{"compound": "NbWSi", "space_group": "P-62m", "method": "DFT-PBE", "E_form [eV per atom]": -0.44}
{"compound": "Pt3CoNi8", "space_group": "Pmmm", "method": "DFT-PBEsol", "E_form [eV per atom]": -0.07}
{"compound": "ordered AlSe0.5S0.5", "space_group": "P-6m2", "method": "PBE+D3", "remark": "doubtful: it includes the strain energy of another functional's geometry", "E_form [eV per atom]": -0.85}
{"compound": "MoSSe", "system": "sheet", "method": "PET-OMat-S (machine-learned potential)", "E_form [eV per atom]": -0.78}
{"compound": "ScTiCN", "space_group": "R3m", "method": "DFT-PBEsol", "remark": "doubtful: it includes the strain energy of another functional's geometry", "E_form [eV per atom]": -1.52}
{"compound": "Mn21In2P6", "space_group": "Fm-3m", "method": "DFT-PBE", "E_form [eV per atom]": -0.18}
{"compound": "CsCl-type indium(II) telluride", "observed": "InTe (I4/mcm): formation enthalpy = -0.373 eV/atom (298 K)", "method": "revPBE", "remark": "doubtful: it includes the strain energy of another functional's geometry", "E_form [eV per atom]": -0.05}
{"compound": "GeSb2O6", "space_group": "P-31m", "method": "DFT (r2SCAN)", "E_form [eV per atom]": -1.42}
{"compound": "Ni3Fe", "space_group": "R-3m", "method": "DFT (r2SCAN)", "remark": "doubtful: it includes the strain energy of another functional's geometry", "E_form [eV per atom]": 0.00}
{"compound": "Pb4S3Se", "space_group": "P2/c", "method": "DFT-PBE", "E_form [eV per atom]": -0.55}
{"compound": "NaMnP3O9", "space_group": "P-6c2", "method": "PBE+U", "E_form [eV per atom]": -2.62}
{"compound": "silicon(IV) oxide", "space_group": "P6_322", "observed": "SiO2 (cristobalite): formation enthalpy = -909.5 kJ/mol (298 K)", "method": "DFT-PBE", "remark": "doubtful: it includes the strain energy of another functional's geometry", "E_form [eV per atom]": -2.79}
{"compound": "CsCl-type MnPd", "method": "RPBE", "remark": "not the ground state", "E_form [eV per atom]": -0.28}
{"compound": "ordered Cd0.125Mg0.875S0.75Te0.25", "space_group": "P3m1", "method": "PET-OMat-S (machine-learned potential)", "E_form [eV per atom]": -1.15}
{"compound": "FeCo7", "space_group": "Pmm2", "method": "DFT-PBE", "E_form [eV per atom]": 0.02}
{"compound": "Fe3Co2Mn", "space_group": "Cmmm", "method": "DFT-PBEsol", "remark": "doubtful: it includes the strain energy of another functional's geometry", "E_form [eV per atom]": 0.06}
{"compound": "Tb3Co6Sn5", "space_group": "Immm", "method": "DFT-PBE", "E_form [eV per atom]": -0.35}
{"compound": "LaNi2P2", "space_group": "I4/mmm", "method": "DFT-PBE", "E_form [eV per atom]": -1.01}
{"compound": "ordered Sn0.5Ge0.5", "space_group": "P6_3mc", "method": "SevenNet-0 (machine-learned potential)", "E_form [eV per atom]": 0.04}
{"compound": "MgPt", "space_group": "R-3m", "observed": "MgPt (P213): formation enthalpy = -157 kJ/mol, or -0.816 eV per atom (give or take 0.022, at 298 K, by solution calorimetry)", "method": "PET-OMat-S (machine-learned potential)", "E_form [eV per atom]": -0.57}
{"compound": "Fe4CoB2As", "space_group": "I4/mcm", "method": "DFT-PBE", "E_form [eV per atom]": -0.23}
{"compound": "Fe2CoPt", "space_group": "R3m", "method": "DFT (r2SCAN)", "remark": "doubtful: it includes the strain energy of another functional's geometry", "E_form [eV per atom]": -0.06}
{"compound": "ZnHgI4", "space_group": "P-4m2", "method": "PBE+D3(BJ)", "E_form [eV per atom]": -0.69}
{"compound": "AgNi2Sn", "space_group": "Fm-3m", "method": "DFT-PBE", "E_form [eV per atom]": -0.06}